First-principles data

V4CrFe (space group P4/mmm), +1% biaxial strain in the (001) plane
functional: r2SCAN
calculated band gap: 0.00 eV

rhombohedral Bi₂Se₃ (space group R3̄m, No. 166), +2.4% uniaxial strain along [11-20]
functional: PET-OMAD-S+D3(BJ) (machine-learned potential)
remark: without LO-TO splitting
top zone-centre optical mode: 180 cm⁻¹
expt.: unstrained Bi2Se3 (R-3m): highest zone-centre phonon = 173 cm⁻¹ (Raman)

Hg1 Nb1 Rh2 (space group I4/mmm, No. 139)
functional: PBEsol
formation energy: -0.30 eV/atom

Al2 Bi3 Ga1 H3 Rb3 (space group R3, No. 146), +1% uniaxial strain along [1-100]
functional: HSE06
a-axis length: 7.869 Å
c: 19.20 Å
density ρ: 4.920 g/cc
average nearest-neighbor distance: 2.215 Å
average Poisson strain: -0.292 %